Computed values

Q: What does DFT-PBE give for Hf3ZrO8 (P-42m) (-2.25% biaxial (001) strain at constant perpendicular cell length)?
A: The directionally averaged hole effective mass (harmonic mean) is 1.255 m0, the strain-induced change in total energy is 21.69 meV/atom and the direction-averaged in-plane stress σ_ip (positive for tension) is -14.16 GPa.

Task: estimate the DFT-r2SCAN result for Al3P2As (P3m1) (remark: doubtful: it includes the strain energy of another functional's geometry).
Answer: formation enthalpy -0.7 eV per atom

Q: What does DFT-PBEsol give for WPO5 (Pnma) (+0.5% biaxial strain parallel to (001))?
A: The longest W bond length in the first coordination shell is 2.012 angstrom and the strain perpendicular to the (001) plane is -0.579 %.

Q: What does CHGNet 0.3.0 (machine-learned potential) give for CdMnTe2 (Cm) (+1.5% biaxial strain parallel to (001))?
A: The strain-induced change in total energy is 1.764 meV/atom and the direction-averaged in-plane stress σ_ip (positive for tension) is 0.539 GPa.

Q: What does DFT-PBEsol give for TiAg (P4/nmm)?
A: The mean density of states in a window of roughly ±0.2 eV centred on E_F is 0.562 states/eV per atom, the average Fermi velocity is 4.157 10⁵ m/s, the direction-averaged Drude plasma frequency is 4.064 eV, the basal-plane Drude plasma energy ħω_p is 4.372 eV, the c-axis Drude plasma frequency is 3.366 eV and the directionally averaged resistivity–mean free path product is 12.91 10⁻¹⁶ Ω m².

Q: What does DFT-PBEsol give for GeScInSe4 (I-4m2) (+3% biaxial strain in the (001) plane)?
A: The strain perpendicular to the (001) plane is -1.304 %.

Task: estimate the PET-MAD-S 1.6 (machine-learned potential) result for NbSi4C5 (P3m1) (remark: without LO-TO splitting).
Answer: highest Γ-point phonon frequency 867 cm⁻¹

Task: estimate the DFT (LDA) result for Cs2Zn3N2Se (P6/mmm).
Answer: CBM effective mass 0.25 m0

Task: estimate the DFT-r2SCAN result for NiFeGaO4 (Imma).
Answer: net spin moment 0.4 μB per atom

Experiment gives Pt3Fe (Pm-3m) an ordered moment of 3.3 μB (for Fe, neutron diffraction).
Q: What does PW91 give for L12 Pt3Fe (Pm-3m) (remark: not the ground state)?
A: The mean density of states in a window of roughly ±0.2 eV centred on E_F is 1.098 states/eV per atom, the average Fermi velocity is 3.056 10⁵ m/s, the spin polarisation near the Fermi level is -34.71 % and the largest atomic spin magnetic moment is 3.251 Bohr magnetons.

Q: What does vdW-DF-cx give for SnSiO4 (P2) (+2.4% biaxial (100) strain at constant perpendicular cell length)?
A: The computed lowest direct band-gap energy E_dir is 2.067 eV.

Q: What does DFT-PBEsol give for a sheet of CrTe2 (uniaxial Δa/a_0 = -1.6%, with a the shortest lattice vector)?
A: The mean nearest-neighbour distance is 2.653 angstrom, the out-of-plane distance between the outermost atoms is 3.314 angstrom, the shortest Te–X distance (X in the first shell) is 2.653 angstrom, the longest Te bond length in the first coordination shell is 2.665 angstrom and the in-plane lateral strain is 0.742 %.

Q: What does WC give for a sheet of Cu2WS4 (in-plane ε_xx = ε_yy = +1%)?
A: The CBM depth below vacuum is 4.1 eV.

Q: What does DFT-PBE give for CsCl-type PdIn?
A: The mean density of states in a window of roughly ±0.2 eV centred on E_F is 0.392 states/eV per atom.

Task: estimate the PET-OMAD-S (machine-learned potential) result for LiAg7 (Fm-3m) (+1.6% uniaxial strain along [110]).
Answer: mean atomic volume 16 Å³/atom

Task: estimate the DFT-r2SCAN result for HgZnS2 (Cm) (under uniaxial strain of -3% in the [010] direction).
Answer: lattice parameter along the a axis 14.88 angstrom, cell length b 3.849 angstrom, length of lattice vector c 9.717 angstrom, density ρ 6.122 g/cm3, mean nearest-neighbour distance 2.406 angstrom and shortest Hg–X distance (X in the first shell) 2.509 angstrom

Q: What does SevenNet-0 (machine-learned potential) give for Ga2GeSiO7 (Cm) (remark: without LO-TO splitting)?
A: The highest Γ-point phonon frequency is 1008 cm⁻¹.

Task: estimate the MS2 result for Pd2GeSi (P4mm).
Answer: mean atomic volume 15 Å³/atom

Q: What does DFT (LDA) give for Sr2HfPbO6 (Fm-3m)?
A: The softest optical mode frequency at q = 0 (negative if unstable) is -199.6 cm⁻¹.

Q: What does DFT-r2SCAN give for MgSr2TeO6 (P4/mmm) (P4/mmm configuration, 67% heteroatomic pairs)?
A: The E − E(Fm-3m ordering) is 139.0 meV/atom.

Q: What does PET-OMAD-S (machine-learned potential) give for Mo4O5 (I4/m) (remark: doubtful: the cell's symmetry or starting geometry may have kept it from a lower structure)?
A: The softest optical mode frequency at q = 0 (negative if unstable) is 65.68 cm⁻¹.

Task: estimate the DFT-PBEsol result for AgCuGa (I4mm).
Answer: mean atomic volume 14 Å³/atom

Experiment gives NbSi2 (P6222) a shear modulus of 153.2 GPa (single crystal, resonant ultrasound spectroscopy), a Young's modulus of 362.8 GPa, a C11 of 380.2 GPa (single crystal, resonant ultrasound spectroscopy), a C12 of 75.9 GPa (single crystal, resonant ultrasound spectroscopy), a C13 of 88.3 GPa (single crystal, resonant ultrasound spectroscopy) and a C33 of 468 GPa (single crystal, resonant ultrasound spectroscopy).
Task: estimate the MACE-MPA-0 (machine-learned potential) result for C40 NbSi2.
Answer: shear modulus (VRH average) 135.0 GPa, E_VRH 338.3 GPa, elastic modulus C11 387.2 GPa, elastic modulus C12 104.8 GPa, elastic modulus C13 155.2 GPa and elastic modulus C33 475.3 GPa

Task: estimate the PBE+D3 result for Ge3Si3N8 (Pm) (+2% biaxial strain parallel to (010)).
Answer: CBM effective mass 0.40 m0

Q: What does DFT-r2SCAN give for Sn2TiTaO6 (P4/mmm)?
A: The density ρ is 7.346 g/cm3, the mean nearest-neighbour distance is 2.128 angstrom, the lattice parameter along the a axis is 3.987 angstrom, the length of lattice vector c is 7.996 angstrom and the average Sn-site bond length (12 nearest neighbors) is 2.828 angstrom.

Task: estimate the DFT-PBEsol result for TiCrAlC (P3m1).
Answer: mean atomic volume 12 Å³/atom

Q: What does r2SCAN+D4 give for a sheet of InSe (in-plane ε_xx = ε_yy = +1%)?
A: The strain-induced change in total energy is 1.482 meV/atom and the average in-plane stress σ_2D (+ tensile, − compressive) is 0.728 N/m.

Task: estimate the rSCAN result for Sn2S3Te (Ima2).
Answer: mean atomic volume 26 Å³/atom

Experimentally, CuGaO2 (R-3m) has a volume of 11.32 Å³/atom (diffraction).
Q: What does DFT-PBEsol give for CuGaO2 (R3m)?
A: The mean atomic volume is 12 Å³/atom.

Task: estimate the DFT (LDA) result for InAlO3 (R3c) (+1% biaxial strain in the (11-20) plane).
Answer: computed lowest direct band-gap energy E_dir 2.332 eV

Task: estimate the HSE06@PBE result for a sheet of Ge2PBr (uniaxial Δa/a_0 = +2.4%, with a the shortest lattice vector).
Answer: ionization potential 5.8 eV

Task: estimate the SevenNet-l3i5 (machine-learned potential) result for Pb3F5I (Cmc21) (remark: doubtful: it relaxed to a cell whose proportions differ from the given one's by over 8%).
Answer: mean atomic volume 23 Å³/atom